Relaxed structures from a DFT study of C on Ge's site in GeO2 (P3121)

They can include metastable forms and reference structures, such as a clean host or a free molecule. Learned potentials proposed many of the starting structures, and made any amorphous part.

A periodic cell (1 C, 23 Ge and 48 O atoms, charge +4), relaxed in DD-RSH-CAM with forces of up to 0.28 eV/Å left:
72
Lattice="-4.9875 -8.6387 0 -9.9751 0 0 0 0 -11.3487" pbc="T T T"
Ge -8.711 -6.394 -11.343
Ge -1.214 -1.995 -11.264
Ge -6.21 -2.057 -11.242
O -4.173 -4.543 -10.881
O -9.314 -4.86 -10.816
O -1.828 -0.488 -10.765
O -6.828 -0.499 -10.487
O -12.153 -7.08 -10.206
O -8.842 -7.423 -9.968
O -6.321 -3.116 -9.93
O -11.15 -3.023 -9.846
C -11.805 -8.239 -9.667
Ge -5.219 -4.383 -9.512
Ge -10.086 -4.263 -9.453
Ge -2.819 -0.058 -9.428
O -12.365 -6.097 -9.293
O -6.094 -5.792 -9.106
O -3.82 -1.358 -8.934
O -11.146 -5.741 -8.766
O -11.514 -8.318 -8.45
O -6.85 -8.236 -8.08
O -4.298 -3.959 -8.134
O -9.193 -4.254 -8.015
Ge -6.135 -6.742 -7.675
Ge -3.737 -2.431 -7.593
Ge -11.089 -6.948 -7.356
O -4.566 -6.973 -7.039
O -2.15 -2.696 -7.003
O -9.498 -7.128 -6.887
Ge -8.708 -3.41 -6.608
O -7.071 -3.017 -6.622
O -7.04 -5.99 -6.393
O -4.638 -1.751 -6.295
O -12.098 -6.275 -6.223
O -9.621 -2.058 -6.167
Ge -8.51 -6.408 -5.662
Ge -3.762 -6.398 -5.651
Ge -1.3 -2.073 -5.665
Ge -6.125 -2.05 -5.533
O -9.115 -4.708 -5.324
O -6.847 -0.538 -5.157
O -1.802 -0.537 -5.126
O -4.219 -4.858 -5.025
O -13.822 -7.45 -4.313
O -11.315 -3.182 -4.334
O -8.572 -7.32 -4.242
O -6.011 -2.942 -4.061
Ge -10.178 -4.337 -3.833
Ge -7.805 -0.076 -3.785
Ge -5.234 -4.41 -3.726
Ge -2.694 -0.077 -3.739
O -10.878 -5.861 -3.595
O -6.34 -5.605 -3.239
O -8.777 -1.376 -3.242
O -3.733 -1.346 -3.201
O -11.843 -8.187 -2.451
O -9.209 -3.92 -2.498
O -6.709 -8.283 -2.397
O -4.241 -3.983 -2.226
Ge -11.109 -6.688 -2.097
Ge -6.249 -6.715 -1.906
Ge -8.709 -2.39 -1.865
Ge -3.719 -2.276 -1.78
O -4.596 -6.678 -1.428
O -9.669 -7.037 -1.257
O -2.191 -2.689 -1.153
O -7.115 -2.517 -1.24
O -12.049 -5.593 -1.132
Ge -3.73 -5.291 -0.983
O -7.134 -6.115 -0.574
O -9.602 -1.848 -0.511
O -4.674 -1.649 -0.507

A periodic cell (1 C, 23 Ge and 48 O atoms, charge +3, net moment 1 μB), relaxed in DD-RSH-CAM with forces of up to 0.41 eV/Å left:
72
Lattice="-4.9875 -8.6387 0 -9.9751 0 0 0 0 -11.3487" pbc="T T T"
Ge -6.081 -1.986 -11.306
O -9.289 -4.88 -11.083
O -4.079 -4.911 -10.702
O -6.886 -0.469 -10.736
O -1.655 -0.401 -10.694
O -11.3 -3.101 -10.188
O -13.178 -7.505 -10.072
O -8.784 -7.398 -10.137
Ge -10.52 -4.571 -9.982
O -6.119 -3.062 -9.999
C -12.225 -8.307 -9.841
Ge -5.141 -4.37 -9.457
Ge -2.799 -0.002 -9.475
O -11.444 -5.717 -9.146
O -6.199 -5.632 -9.003
O -3.767 -1.328 -8.988
O -11.669 -8.295 -8.696
O -9.437 -4.377 -8.407
O -6.983 -8.113 -8.056
O -4.229 -3.89 -8.083
O -9.236 -3.19 -8.057
Ge -11.321 -6.766 -7.789
Ge -6.292 -6.62 -7.609
Ge -3.66 -2.346 -7.606
O -9.748 -6.922 -7.123
O -2.046 -2.477 -7.013
O -4.774 -6.926 -6.915
O -12.205 -6.222 -6.461
O -7.306 -5.81 -6.456
O -7.065 -2.812 -6.538
Ge -8.694 -3.071 -6.296
O -4.54 -1.664 -6.293
O -9.63 -1.743 -5.86
Ge -8.816 -6.271 -5.841
Ge -3.774 -6.279 -5.695
Ge -1.374 -1.809 -5.589
Ge -6.001 -1.916 -5.471
O -9.347 -4.51 -5.387
O -4.195 -4.718 -5.121
O -6.725 -0.409 -5.117
O -1.939 -0.278 -5.134
O -8.813 -7.118 -4.372
O -13.709 -7.296 -4.317
O -11.466 -2.974 -4.305
O -6.014 -2.898 -4.077
Ge -12.703 -8.568 -3.786
Ge -7.837 -8.424 -3.753
Ge -10.345 -4.125 -3.769
Ge -5.049 -4.264 -3.693
O -11.099 -5.589 -3.384
O -6.049 -5.553 -3.194
O -8.682 -1.22 -3.216
O -3.853 -1.074 -3.231
O -9.187 -3.753 -2.591
O -6.77 -8.072 -2.465
O -11.742 -8.105 -2.438
O -4.067 -3.775 -2.372
Ge -10.995 -6.64 -2.013
Ge -6.014 -6.651 -1.885
Ge -8.591 -2.281 -1.879
Ge -3.646 -2.173 -1.917
O -9.387 -6.964 -1.53
O -2.002 -2.31 -1.455
O -4.431 -6.998 -1.286
O -7.004 -2.522 -1.283
O -11.84 -5.977 -0.63
O -6.913 -6.055 -0.544
O -9.473 -1.769 -0.503
O -4.525 -1.604 -0.534
Ge -8.534 -6.383 -0.151
Ge -13.436 -6.317 -0.07
Ge -1.142 -1.862 -0.052

A periodic cell (1 C, 23 Ge and 48 O atoms, charge +2), relaxed in DD-RSH-CAM with forces of up to 0.29 eV/Å left:
72
Lattice="-4.9875 -8.6387 0 -9.9751 0 0 0 0 -11.3487" pbc="T T T"
Ge -8.583 -6.325 -11.312
Ge -5.999 -2.09 -11.265
Ge -11.081 -1.961 -11.307
O -9.202 -4.81 -10.787
O -4.199 -4.702 -10.785
O -1.75 -0.465 -10.788
O -12.881 -8.282 -10.432
O -13.634 -7.195 -10.057
O -6.333 -3.251 -10.072
O -6.1 -0.706 -10.101
O -8.736 -7.413 -9.985
O -11.043 -2.953 -9.897
C -11.916 -8.553 -9.637
Ge -5.261 -4.433 -9.452
Ge -10.159 -4.339 -9.456
Ge -2.764 -0.086 -9.456
O -6.183 -5.797 -9.006
O -11.273 -5.577 -9.01
O -3.705 -1.427 -8.956
O -11.833 -8.119 -8.469
O -6.849 -8.286 -8.058
O -4.381 -3.938 -8.07
O -9.183 -4.143 -8.044
Ge -11.248 -6.617 -7.67
Ge -6.206 -6.773 -7.598
Ge -3.742 -2.429 -7.566
O -9.709 -6.98 -7.017
O -4.656 -6.985 -6.931
O -2.188 -2.702 -6.896
Ge -8.777 -3.344 -6.616
O -7.142 -2.921 -6.649
O -7.185 -6.029 -6.374
O -12.15 -6.105 -6.339
O -4.677 -1.697 -6.325
O -9.661 -1.975 -6.137
Ge -8.724 -6.382 -5.756
Ge -3.753 -6.269 -5.67
Ge -6.169 -1.992 -5.556
Ge -1.327 -1.98 -5.612
O -9.22 -4.644 -5.322
O -6.833 -0.461 -5.174
O -4.303 -4.739 -5.129
O -1.863 -0.436 -5.13
O -13.699 -7.273 -4.285
O -8.757 -7.29 -4.32
O -11.294 -3.036 -4.237
O -6.11 -2.913 -4.112
Ge -12.707 -8.575 -3.792
Ge -10.161 -4.204 -3.755
Ge -7.762 -8.594 -3.745
Ge -5.175 -4.293 -3.711
O -10.973 -5.631 -3.349
O -6.233 -5.543 -3.212
O -3.714 -1.269 -3.178
O -8.727 -1.201 -3.224
O -11.685 -8.131 -2.482
O -9.054 -3.777 -2.534
O -6.75 -8.139 -2.449
O -4.145 -3.9 -2.388
Ge -11.026 -6.649 -1.953
Ge -6.138 -6.642 -1.895
Ge -3.561 -2.372 -1.862
Ge -8.585 -2.242 -1.875
O -4.507 -6.848 -1.395
O -9.467 -6.928 -1.314
O -1.965 -2.625 -1.292
O -6.979 -2.285 -1.28
O -11.959 -5.971 -0.668
O -6.984 -6.065 -0.517
O -4.43 -1.799 -0.485
O -9.484 -1.734 -0.52
Ge -3.602 -6.119 -0.151

A periodic cell (1 C, 23 Ge and 48 O atoms, charge +1, net moment 1 μB), relaxed in DD-RSH-CAM with forces of up to 0.50 eV/Å left:
72
Lattice="-4.9875 -8.6387 0 -9.9751 0 0 0 0 -11.3487" pbc="T T T"
Ge -13.559 -6.425 -11.236
O -6.641 -0.503 -10.933
O -1.765 -0.431 -10.876
O -9.245 -4.784 -10.839
O -4.163 -4.951 -10.638
O -6.179 -3.123 -10.079
O -11.209 -2.964 -10.081
O -8.753 -7.387 -10.027
O -13.588 -7.516 -9.792
Ge -10.161 -4.19 -9.526
Ge -2.75 -0.035 -9.517
Ge -5.217 -4.369 -9.408
C -13.044 -8.308 -8.967
O -6.249 -5.624 -8.877
O -11.161 -5.421 -8.86
O -3.739 -1.316 -8.948
O -8.618 -0.78 -8.792
O -9.09 -3.532 -8.355
O -12.018 -8.022 -8.282
O -6.761 -8.23 -8.171
O -4.268 -3.862 -8.072
Ge -6.215 -6.726 -7.563
Ge -11.205 -6.558 -7.606
Ge -3.618 -2.354 -7.578
Ge -8.55 -2.13 -7.574
O -1.998 -2.564 -7.05
O -6.956 -2.405 -7.063
O -9.665 -7.021 -7.042
O -4.613 -6.972 -6.991
O -12.117 -6.07 -6.264
O -7.161 -6.121 -6.27
O -9.514 -1.627 -6.268
O -4.464 -1.728 -6.213
Ge -8.753 -6.384 -5.703
Ge -3.731 -6.322 -5.666
Ge -6.066 -1.94 -5.653
Ge -1.138 -1.937 -5.698
O -9.395 -4.879 -5.198
O -4.322 -4.808 -5.156
O -6.698 -0.436 -5.123
O -1.741 -0.437 -5.134
O -6.225 -3.065 -4.36
O -11.184 -3.02 -4.369
O -13.711 -7.375 -4.316
O -8.773 -7.417 -4.341
Ge -10.249 -4.341 -3.801
Ge -5.227 -4.339 -3.775
Ge -7.698 -0.006 -3.792
Ge -2.72 -0.003 -3.787
O -8.685 -1.308 -3.282
O -3.713 -1.297 -3.262
O -11.271 -5.562 -3.158
O -6.14 -5.647 -3.157
O -9.196 -3.891 -2.518
O -4.191 -3.892 -2.482
O -11.733 -8.189 -2.441
O -6.742 -8.192 -2.436
Ge -8.605 -2.389 -1.951
Ge -3.564 -2.393 -1.954
Ge -11.117 -6.699 -1.874
Ge -6.105 -6.725 -1.819
O -9.498 -6.902 -1.365
O -6.99 -2.626 -1.409
O -1.943 -2.581 -1.439
O -4.553 -7.077 -1.133
O -4.428 -1.863 -0.565
O -9.457 -1.754 -0.593
O -11.977 -6.209 -0.454
O -7.015 -6.072 -0.518
Ge -6.052 -2.087 -0.087
Ge -1.115 -1.917 -0.091
Ge -8.633 -6.299 -0.008

A periodic cell (1 C, 23 Ge and 48 O atoms), relaxed in DD-RSH-CAM with forces of up to 0.29 eV/Å left:
72
Lattice="-4.9875 -8.6387 0 -9.9751 0 0 0 0 -11.3487" pbc="T T T"
Ge -13.495 -6.527 -11.208
Ge -6.204 -1.88 -11.184
O -9.22 -4.753 -10.831
O -1.81 -0.424 -10.803
O -4.157 -5.045 -10.626
O -6.78 -0.374 -10.519
O -8.754 -7.337 -10.007
O -6.16 -3.113 -9.999
O -11.23 -3.004 -10.04
O -13.37 -7.614 -9.85
Ge -7.78 -8.637 -9.458
Ge -10.171 -4.237 -9.495
C -7.573 -0.001 -9.459
Ge -5.185 -4.4 -9.418
O -8.377 -1.029 -9.068
O -6.243 -5.631 -8.872
O -11.146 -5.524 -8.915
O -3.766 -1.301 -8.91
O -11.767 -8.263 -8.4
O -9.141 -3.595 -8.287
O -6.8 -8.212 -8.112
O -4.231 -3.883 -8.084
Ge -11.192 -6.759 -7.732
Ge -8.504 -2.112 -7.708
Ge -3.618 -2.369 -7.564
Ge -6.21 -6.71 -7.538
O -9.623 -7.036 -7.072
O -1.994 -2.557 -7.049
O -6.98 -2.502 -7.037
O -4.631 -6.94 -6.941
O -12.075 -6.197 -6.368
O -9.5 -1.532 -6.423
O -7.152 -6.089 -6.254
O -4.476 -1.784 -6.193
Ge -11.049 -1.89 -5.756
Ge -8.755 -6.377 -5.73
Ge -3.658 -6.322 -5.677
Ge -6.091 -1.993 -5.661
O -9.33 -4.856 -5.195
O -4.18 -4.8 -5.074
O -6.676 -0.477 -5.117
O -1.751 -0.441 -5.131
O -8.766 -7.405 -4.356
O -6.224 -3.116 -4.362
O -11.07 -2.954 -4.403
O -13.642 -7.361 -4.311
Ge -10.178 -4.292 -3.816
Ge -5.189 -4.346 -3.751
Ge -7.647 0 -3.783
Ge -2.731 0 -3.784
O -8.652 -1.279 -3.256
O -6.082 -5.684 -3.166
O -11.213 -5.521 -3.204
O -3.775 -1.237 -3.212
O -9.169 -3.838 -2.493
O -11.665 -8.16 -2.45
O -6.742 -8.196 -2.435
O -4.34 -3.785 -2.371
Ge -11.081 -6.644 -1.905
Ge -8.645 -2.318 -1.889
Ge -6.064 -6.746 -1.811
Ge -3.766 -2.263 -1.836
O -9.466 -6.853 -1.373
O -2.163 -2.551 -1.309
O -7.087 -2.444 -1.198
O -4.515 -7.106 -1.145
O -9.617 -1.699 -0.625
O -11.971 -6.136 -0.528
O -6.984 -6.079 -0.519
O -4.635 -1.603 -0.496
Ge -8.607 -6.268 -0.003
Ge -1.222 -1.928 -0.027

A periodic cell (1 C, 23 Ge and 48 O atoms, charge -2), relaxed in DD-RSH-CAM with forces of up to 0.70 eV/Å left:
72
Lattice="-4.9875 -8.6387 0 -9.9751 0 0 0 0 -11.3487" pbc="T T T"
Ge -8.639 -6.321 -11.311
Ge -6.421 -1.826 -11.334
O -9.266 -4.826 -10.786
O -4.235 -4.745 -10.83
O -1.701 -0.467 -10.836
O -11.38 -7.908 -10.351
O -11.182 -3.043 -10.057
O -8.597 -7.356 -9.95
O -6.348 -3.151 -10.04
O -13.386 -7.13 -9.867
C -12.227 -7.66 -9.555
Ge -5.262 -4.301 -9.509
Ge -2.652 -0.055 -9.471
Ge -10.108 -4.209 -9.414
O -6.059 -5.743 -8.965
O -8.925 -1.215 -9.027
O -3.685 -1.296 -8.91
O -11.183 -5.398 -8.778
O -12.053 -7.826 -8.251
O -6.72 -8.249 -8.086
O -4.266 -3.876 -8.147
O -9.114 -3.842 -8.089
Ge -8.627 -2.176 -7.737
Ge -6.07 -6.748 -7.589
Ge -3.637 -2.388 -7.589
Ge -11.162 -6.525 -7.505
O -7.02 -2.447 -7.084
O -9.604 -7.003 -6.979
O -2.027 -2.615 -7.046
O -4.529 -6.975 -6.895
O -7.042 -6.109 -6.314
O -9.467 -1.818 -6.21
O -4.509 -1.784 -6.23
O -12.028 -6.02 -6.12
Ge -8.615 -6.371 -5.71
Ge -11.073 -2.035 -5.718
Ge -6.141 -1.978 -5.717
Ge -3.657 -6.322 -5.581
O -9.227 -4.869 -5.178
O -4.287 -4.822 -5.078
O -1.736 -0.562 -5.093
O -6.657 -0.457 -5.085
O -8.643 -7.42 -4.352
O -11.248 -3.166 -4.426
O -6.245 -3.083 -4.396
O -13.672 -7.417 -4.259
Ge -10.235 -4.419 -3.861
Ge -7.68 -0.081 -3.754
Ge -2.7 -0.081 -3.757
Ge -5.236 -4.298 -3.734
O -11.154 -5.771 -3.347
O -8.646 -1.404 -3.287
O -6.165 -5.638 -3.193
O -3.747 -1.281 -3.153
O -6.69 -8.205 -2.453
O -9.316 -3.966 -2.501
O -4.179 -3.868 -2.471
O -11.75 -8.228 -2.383
Ge -8.537 -2.525 -1.956
Ge -11.113 -6.712 -1.906
Ge -6.119 -6.707 -1.849
Ge -3.701 -2.356 -1.774
O -6.968 -2.905 -1.472
O -9.528 -6.939 -1.302
O -2.044 -2.554 -1.341
O -4.554 -6.994 -1.193
O -12.057 -5.871 -0.75
O -9.483 -1.819 -0.696
O -7.048 -6.094 -0.555
O -4.615 -1.843 -0.467
Ge -13.556 -6.214 -0.013
Ge -11.045 -1.974 -0.044

A periodic cell (1 C, 23 Ge and 48 O atoms, charge +1, net moment 1 μB), relaxed in DD-RSH-CAM with forces of up to 0.67 eV/Å left:
72
Lattice="-4.9875 -8.6387 0 -9.9751 0 0 0 0 -11.3487" pbc="T T T"
Ge -13.489 -6.455 -11.256
Ge -6.182 -1.944 -11.22
O -9.221 -4.759 -10.872
O -1.79 -0.417 -10.792
O -4.162 -4.998 -10.646
O -6.917 -0.465 -10.559
O -8.762 -7.339 -10.015
O -6.159 -3.09 -9.96
O -11.232 -3 -10.044
O -13.295 -7.519 -9.841
Ge -10.189 -4.255 -9.555
Ge -7.777 -8.631 -9.459
C -12.466 -8.506 -9.513
Ge -5.181 -4.395 -9.404
O -8.447 -0.943 -8.966
O -6.236 -5.628 -8.871
O -11.147 -5.518 -8.92
O -3.76 -1.301 -8.919
O -11.659 -8.231 -8.488
O -9.107 -3.642 -8.349
O -6.795 -8.205 -8.115
O -4.224 -3.888 -8.071
Ge -11.152 -6.72 -7.711
Ge -3.616 -2.366 -7.573
Ge -6.21 -6.705 -7.532
Ge -8.546 -2.29 -7.526
O -9.599 -7.022 -7.051
O -4.624 -6.957 -6.952
O -1.994 -2.553 -7.043
O -6.958 -2.51 -7.021
O -12.079 -6.214 -6.371
O -9.534 -1.576 -6.354
O -7.138 -6.062 -6.248
O -4.465 -1.769 -6.201
Ge -8.737 -6.345 -5.711
Ge -3.666 -6.335 -5.675
Ge -1.149 -1.896 -5.704
Ge -6.056 -1.993 -5.626
O -9.349 -4.813 -5.229
O -4.168 -4.81 -5.068
O -6.696 -0.494 -5.115
O -1.782 -0.419 -5.121
O -6.219 -3.137 -4.364
O -11.124 -2.959 -4.362
O -13.653 -7.381 -4.316
O -8.758 -7.349 -4.322
Ge -7.734 -8.61 -3.761
Ge -10.193 -4.293 -3.82
Ge -7.658 -0.01 -3.772
Ge -5.181 -4.365 -3.747
O -6.082 -5.701 -3.174
O -11.209 -5.544 -3.225
O -8.661 -1.286 -3.239
O -3.791 -1.225 -3.226
O -9.175 -3.853 -2.504
O -11.667 -8.172 -2.445
O -6.743 -8.207 -2.415
O -4.346 -3.785 -2.364
Ge -11.062 -6.657 -1.925
Ge -8.653 -2.34 -1.886
Ge -3.76 -2.26 -1.857
Ge -6.065 -6.749 -1.811
O -9.452 -6.882 -1.385
O -2.159 -2.537 -1.323
O -4.505 -7.097 -1.152
O -7.086 -2.497 -1.208
O -9.596 -1.733 -0.59
O -11.94 -6.131 -0.537
O -6.973 -6.082 -0.513
O -4.634 -1.597 -0.513
Ge -8.601 -6.282 -0.019
Ge -1.225 -1.919 -0.035

A periodic cell (1 C, 23 Ge and 48 O atoms, charge +4), relaxed in HSE06 with forces of up to 0.68 eV/Å left:
72
Lattice="-4.9875 -8.6387 0 -9.9751 0 0 0 0 -11.3487" pbc="T T T"
Ge -8.684 -6.371 -11.339
Ge -1.165 -1.923 -11.297
Ge -6.193 -2.081 -11.21
O -9.361 -4.794 -10.913
O -4.163 -4.469 -10.871
O -1.822 -0.382 -10.822
O -6.931 -0.507 -10.53
O -12.39 -7.112 -10.154
O -8.887 -7.376 -9.905
O -6.406 -3.139 -9.856
O -11.189 -2.936 -9.819
C -11.932 -8.276 -9.64
Ge -5.262 -4.435 -9.481
Ge -10.12 -4.239 -9.481
Ge -2.858 -0.083 -9.431
O -12.494 -6.093 -9.2
O -6.109 -5.926 -9.158
O -3.891 -1.435 -8.999
O -11.159 -5.763 -8.794
O -11.584 -8.384 -8.428
O -9.118 -4.294 -8.066
O -6.852 -8.383 -8.017
O -4.335 -4.066 -8.042
Ge -6.107 -6.847 -7.661
Ge -3.723 -2.484 -7.591
Ge -11.1 -6.97 -7.331
O -4.48 -7.083 -7.063
O -2.074 -2.76 -7.063
O -9.46 -7.199 -6.914
Ge -8.675 -3.362 -6.657
O -6.998 -2.977 -6.726
O -6.962 -5.994 -6.354
O -12.053 -6.151 -6.189
O -9.565 -1.944 -6.221
O -4.524 -1.717 -6.22
Ge -8.494 -6.401 -5.66
Ge -1.28 -2.006 -5.705
Ge -3.763 -6.348 -5.649
Ge -6.098 -2.002 -5.545
O -9.115 -4.665 -5.349
O -6.82 -0.424 -5.234
O -1.812 -0.425 -5.188
O -4.254 -4.75 -5.101
O -11.339 -3.073 -4.294
O -13.855 -7.369 -4.239
O -8.652 -7.272 -4.176
O -6.143 -2.914 -4.033
Ge -10.214 -4.305 -3.835
Ge -7.805 -0.053 -3.796
Ge -5.281 -4.393 -3.731
Ge -2.734 -0.073 -3.738
O -10.989 -5.845 -3.632
O -6.361 -5.672 -3.277
O -8.776 -1.433 -3.328
O -3.823 -1.373 -3.257
O -9.207 -3.996 -2.452
O -11.821 -8.254 -2.4
O -6.715 -8.37 -2.341
O -4.237 -4.005 -2.221
Ge -11.073 -6.707 -2.091
Ge -6.221 -6.758 -1.881
Ge -8.654 -2.418 -1.881
Ge -3.705 -2.265 -1.769
O -4.528 -6.777 -1.397
O -9.555 -7.093 -1.327
O -7.013 -2.608 -1.288
O -2.102 -2.68 -1.232
O -11.969 -5.594 -1.032
Ge -3.7 -5.319 -0.955
O -7.055 -6.048 -0.519
O -9.489 -1.767 -0.481
O -4.616 -1.594 -0.431

A periodic cell (1 C, 23 Ge and 48 O atoms, charge +4), relaxed in DD-RSH-CAM with forces of up to 0.29 eV/Å left:
72
Lattice="-4.9875 -8.6387 0 -9.9751 0 0 0 0 -11.3487" pbc="T T T"
Ge -1.209 -1.993 -11.276
Ge -6.216 -2.059 -11.237
O -4.193 -4.49 -10.898
O -9.344 -4.862 -10.831
O -1.874 -0.493 -10.803
O -6.863 -0.491 -10.513
O -12.162 -7.056 -10.221
O -8.868 -7.428 -9.977
O -6.34 -3.092 -9.89
O -11.101 -2.976 -9.82
C -11.825 -8.228 -9.687
Ge -5.228 -4.375 -9.506
Ge -10.065 -4.254 -9.441
Ge -2.838 -0.07 -9.441
O -12.367 -6.063 -9.292
O -6.094 -5.801 -9.113
O -3.837 -1.37 -8.922
O -11.137 -5.72 -8.751
O -11.536 -8.308 -8.462
O -6.82 -8.276 -8.11
O -4.297 -3.975 -8.119
O -9.137 -4.288 -8.013
Ge -6.125 -6.769 -7.687
Ge -3.738 -2.44 -7.573
Ge -11.085 -6.947 -7.361
O -4.554 -7.016 -7.043
O -2.139 -2.714 -7.003
O -9.491 -7.13 -6.88
Ge -8.682 -3.409 -6.608
O -7.038 -3.018 -6.621
O -7.031 -6.007 -6.403
O -12.092 -6.254 -6.229
O -9.605 -2.04 -6.215
O -4.607 -1.746 -6.249
Ge -8.501 -6.407 -5.651
Ge -3.763 -6.39 -5.662
Ge -1.284 -2.05 -5.679
Ge -6.115 -2.045 -5.506
O -9.094 -4.695 -5.314
O -4.225 -4.833 -5.063
O -6.845 -0.525 -5.147
O -1.801 -0.513 -5.126
O -13.848 -7.441 -4.317
O -11.304 -3.153 -4.338
O -8.575 -7.295 -4.207
O -6.053 -2.956 -4.032
Ge -10.188 -4.335 -3.838
Ge -7.824 -0.069 -3.782
Ge -5.234 -4.422 -3.734
Ge -2.7 -0.075 -3.726
O -10.92 -5.855 -3.619
O -8.777 -1.397 -3.255
O -6.292 -5.666 -3.242
O -3.746 -1.361 -3.215
O -9.237 -3.948 -2.475
O -6.722 -8.312 -2.359
O -11.874 -8.174 -2.441
O -4.246 -3.993 -2.236
Ge -11.114 -6.679 -2.104
Ge -6.225 -6.742 -1.875
Ge -8.702 -2.411 -1.869
Ge -3.724 -2.281 -1.778
O -4.574 -6.712 -1.354
O -9.656 -7.052 -1.294
O -7.107 -2.575 -1.235
O -12.03 -5.563 -1.127
O -2.198 -2.729 -1.143
Ge -3.723 -5.284 -0.978
O -7.129 -6.094 -0.569
O -9.6 -1.809 -0.537
O -4.691 -1.612 -0.526
Ge -8.718 -6.395 -0.01

A periodic cell (24 Ge and 48 O atoms), relaxed in DD-RSH-CAM with forces of up to 0.33 eV/Å left:
72
Lattice="-4.9875 -8.6387 0 -9.9751 0 0 0 0 -11.3487" pbc="T T T"
O -9.249 -4.697 -10.827
O -4.267 -4.695 -10.831
O -6.748 -0.385 -10.829
O -1.768 -0.377 -10.822
O -13.658 -7.251 -9.995
O -8.736 -7.282 -9.987
O -11.23 -2.964 -9.986
O -6.241 -2.967 -9.986
Ge -7.701 -8.553 -9.454
Ge -12.668 -8.55 -9.457
Ge -10.191 -4.232 -9.457
Ge -5.206 -4.24 -9.456
O -11.166 -5.532 -8.892
O -6.179 -5.541 -8.894
O -8.666 -1.204 -8.894
O -3.69 -1.214 -8.89
O -11.653 -8.129 -8.13
O -6.676 -8.129 -8.134
O -9.169 -3.804 -8.138
O -4.184 -3.81 -8.135
Ge -11.019 -6.632 -7.572
Ge -6.034 -6.635 -7.571
Ge -8.532 -2.307 -7.579
Ge -3.548 -2.316 -7.572
O -9.402 -6.891 -7.038
O -4.416 -6.9 -7.044
O -6.914 -2.574 -7.043
O -1.929 -2.576 -7.045
O -6.908 -6.052 -6.201
O -11.899 -6.049 -6.207
O -9.412 -1.725 -6.21
O -4.423 -1.735 -6.202
Ge -13.517 -6.308 -5.676
Ge -8.526 -6.304 -5.672
Ge -11.03 -1.984 -5.679
Ge -6.044 -1.987 -5.673
O -9.149 -4.8 -5.119
O -4.182 -4.815 -5.113
O -6.677 -0.493 -5.11
O -1.693 -0.492 -5.111
O -13.665 -7.406 -4.354
O -8.676 -7.402 -4.352
O -11.169 -3.083 -4.358
O -6.184 -3.09 -4.358
Ge -10.175 -4.37 -3.807
Ge -5.197 -4.378 -3.79
Ge -7.693 -0.057 -3.788
Ge -2.707 -0.056 -3.787
O -11.191 -5.673 -3.319
O -6.228 -5.647 -3.251
O -8.727 -1.324 -3.252
O -3.741 -1.326 -3.255
O -11.744 -8.213 -2.418
O -6.75 -8.227 -2.42
O -9.253 -3.908 -2.422
O -4.251 -3.915 -2.423
Ge -11.148 -6.677 -1.915
Ge -6.162 -6.7 -1.884
Ge -8.663 -2.379 -1.887
Ge -3.671 -2.383 -1.892
O -9.552 -6.899 -1.322
O -4.555 -6.91 -1.311
O -7.051 -2.585 -1.327
O -2.061 -2.578 -1.323
O -7.051 -6.032 -0.566
O -12.036 -5.948 -0.619
O -9.546 -1.714 -0.565
O -4.554 -1.721 -0.568
Ge -8.663 -6.228 -0.006
Ge -3.647 -6.205 -0.016
Ge -6.165 -1.918 -0.008
Ge -1.182 -1.907 -0.003

A periodic cell (1 C, 23 Ge and 48 O atoms, charge -2), relaxed in HSE06 with forces of up to 0.16 eV/Å left:
72
Lattice="-4.9875 -8.6387 0 -9.9751 0 0 0 0 -11.3487" pbc="T T T"
Ge -8.641 -6.282 -11.303
Ge -6.416 -1.776 -11.315
O -1.705 -0.369 -10.875
O -9.296 -4.734 -10.844
O -4.244 -4.689 -10.837
O -11.388 -7.889 -10.433
O -6.42 -3.111 -9.963
O -11.269 -2.977 -10.007
O -8.664 -7.3 -9.879
O -13.425 -7.182 -9.853
C -12.234 -7.7 -9.594
Ge -5.306 -4.301 -9.473
Ge -2.7 -0.057 -9.464
Ge -10.141 -4.171 -9.4
O -8.921 -1.274 -9.148
O -6.125 -5.806 -9.009
O -3.769 -1.342 -8.948
O -11.259 -5.407 -8.822
O -12.009 -7.933 -8.282
O -4.266 -3.963 -8.067
O -6.741 -8.341 -8.021
O -9.098 -3.897 -8.038
Ge -8.568 -2.18 -7.788
Ge -6.061 -6.792 -7.575
Ge -3.609 -2.419 -7.571
Ge -11.145 -6.563 -7.528
O -1.939 -2.659 -7.094
O -6.915 -2.463 -7.148
O -9.53 -7.032 -7.041
O -4.449 -7.027 -6.952
O -6.962 -6.089 -6.233
O -9.367 -1.729 -6.213
O -4.418 -1.736 -6.158
O -11.969 -6.015 -6.088
Ge -8.601 -6.355 -5.698
Ge -11.013 -1.986 -5.736
Ge -6.11 -1.937 -5.708
Ge -3.653 -6.297 -5.581
O -9.21 -4.794 -5.208
O -4.299 -4.742 -5.132
O -1.713 -0.468 -5.147
O -6.668 -0.363 -5.132
O -11.265 -3.089 -4.378
O -8.738 -7.412 -4.303
O -6.313 -3.031 -4.339
O -13.76 -7.377 -4.202
Ge -10.257 -4.412 -3.85
Ge -7.729 -0.082 -3.753
Ge -2.739 -0.109 -3.768
Ge -5.271 -4.296 -3.723
O -11.22 -5.806 -3.4
O -6.25 -5.681 -3.258
O -8.717 -1.457 -3.344
O -3.809 -1.371 -3.223
O -6.729 -8.288 -2.392
O -9.319 -4.057 -2.423
O -4.179 -3.974 -2.402
O -11.787 -8.296 -2.315
Ge -8.518 -2.556 -1.95
Ge -11.115 -6.729 -1.902
Ge -6.133 -6.733 -1.854
Ge -3.686 -2.394 -1.759
O -6.899 -2.915 -1.488
O -1.967 -2.575 -1.4
O -9.481 -6.992 -1.332
O -4.518 -7.047 -1.235
O -12.023 -5.786 -0.735
O -9.401 -1.754 -0.646
O -7.002 -6.028 -0.513
O -4.553 -1.786 -0.412
Ge -3.586 -6.196 -0.016
Ge -11.023 -1.925 -0.045
